First-principles data

C13H12Cl2N4OPb (space group P-1) by r2SCAN+rVV10 => elastic tensor component C11 30.4 GPa, elastic tensor component C12 16.7 GPa, elastic tensor component C13 17.8 GPa, elastic tensor component C22 29.9 GPa, elastic tensor component C23 22.2 GPa, elastic tensor component C33 29.1 GPa
Ag13Zn3 (space group Amm2) by r2SCAN => ρλ figure of merit along the worst transport axis 11.0 ×10⁻¹⁶ Ω m²
Ba2ZnIn7 (space group P-4m2) by r2SCAN => ρλ figure of merit along the worst transport axis 46.5 ×10⁻¹⁶ Ω m²
Rh2CuGa (space group P4/mmm) by r2SCAN => nearest-neighbour Rh–Cu distance 2.57 angstrom, nearest-neighbour Rh–Ga distance 2.57 angstrom
YPd5Si (space group P4/mmm) by r2SCAN => average Y Bader charge 1.73 e, average Pd Bader charge -0.53 e, average Si Bader charge 0.93 e
GdBr2F (space group P63/mmc) by r2SCAN+rVV10 shifted to the HSE06 gap => refractive index perpendicular to the c axis at 589 nm 1.93, refractive index n_c at 589 nm 1.92
Au8Zn3In2 (space group Cmmm) by HSE06 => calculated E_gap 0.00 eV
Mo5Cr (space group Cmmm) by r2SCAN => average atomic basin volume of molybdenum from Bader analysis 15.7 Å³, average atomic basin volume of chromium from Bader analysis 12.0 Å³
Y2Pt4InSn3 (space group P-4m2) by r2SCAN => electric field gradient (EFG) V_zz at yttrium nuclei 2.49 ×10²¹ V/m², yttrium electric field gradient (EFG) asymmetry parameter 0.33, electric field gradient (EFG) V_zz at indium nuclei -5.05 ×10²¹ V/m², indium electric field gradient (EFG) asymmetry parameter 0.00, In NQCC (absolute value) 94.3 MHz, In NQR frequency ν_NQR (highest line) 15.7 MHz
La3CTe (space group P2_1/m) by r2SCAN+rVV10 => centre of gravity of the occupied Te 5s states with respect to the Fermi energy -11.72 eV, n(Te 5p) per atom summed over filled states 4.4, centre of gravity of the occupied Te 5p states with respect to the Fermi energy -3.51 eV
C15H11ClO2 (space group P-1) by r2SCAN+rVV10 => bulk-to-shear modulus ratio 2.11, longitudinal sound velocity 3.94 km/s, speed of sound (transverse waves) 2.13 km/s, v_m 2.37 km/s, Debye temperature θ_D 334 K, minimum lattice contribution to the thermal conductivity 1.0 W/(m K)
ScF3 (space group P6/mmm) by r2SCAN => bulk modulus B_0 72 GPa; vs lab value: ScF3 (Pm-3m): bulk modulus 61 GPa (290 K, neutron powder diffraction)
Rb2HgNpCl6 (space group R-3) by r2SCAN+rVV10 => valence-band effective DOS at 300 K 3.3e+19 per cm³, E(VB) − E(VB−1) in the spin channel of the valence-band maximum 0.50 eV, magnitude of the VBM offset between spin channels 0.13 eV
MnZrTe4 (space group P2/m) by r2SCAN+rVV10 => average Mn Bader charge 0.89 e, average Zr Bader charge 1.75 e, average Te Bader charge -0.66 e
V3Rh3Pt2 (space group Pmmm) by r2SCAN => highest spin moment in any atom-centred sphere 1.40 μB
Ca2MnWO6 (space group R3) by r2SCAN+U => bulk modulus B_0 124 GPa
MgFe6As4 (space group P-6m2) by r2SCAN (remark: metallic, and in good metals electrons carry most of the heat) => bulk-to-shear modulus ratio 2.21, longitudinal sound velocity 4.76 km/s, speed of sound (transverse waves) 2.53 km/s, v_m 2.82 km/s, Debye temperature θ_D 346 K, minimum lattice contribution to the thermal conductivity 0.93 W/(m K)
Mg3Pd4Zn (space group I4/mmm) by r2SCAN => real relative permittivity (n² − k²) at 633 nm -8.6, imaginary dielectric function ε_2(633 nm) 8.9
Sc4Cr2Al3C3 (space group C2/c) by r2SCAN => calculated E_gap 0.00 eV
AgZnAl2 (space group C2/m) by r2SCAN => n(Ag 4d) per atom summed over filled states 9.8, centre of gravity of the occupied Ag 4d states with respect to the Fermi energy -5.86 eV, n(Zn 3d) per atom summed over filled states 9.9, centre of gravity of the occupied Zn 3d states with respect to the Fermi energy -7.97 eV, n(Al 3p) per atom summed over filled states 2.5, centre of gravity of the occupied Al 3p states with respect to the Fermi energy -4.22 eV
Sc2MgMn (space group P4/mmm) by r2SCAN => enthalpy of formation -0.07 eV/atom
C16H18CuN4O12 (space group P-1) by r2SCAN+rVV10 => nearest-neighbour H–O distance 0.98 angstrom, nearest-neighbour N–H distance 1.02 angstrom, nearest-neighbour H–C distance 1.08 angstrom, nearest-neighbour C–O distance 1.24 angstrom, nearest-neighbour spacing d(C–C) 1.38 angstrom, nearest-neighbour Cu–O distance 1.94 angstrom
BaPd2Ge (space group Pmmn) by r2SCAN => volume-normalized absorption cross section of a small nanosphere in water (400–700 nm) 27 μm²/μm³, volume-normalized absorption cross section of a small nanosphere in water (700–1350 nm) 4.6 μm²/μm³
NbTeSe (space group R3m) by HSE06 => calculated E_gap 0.00 eV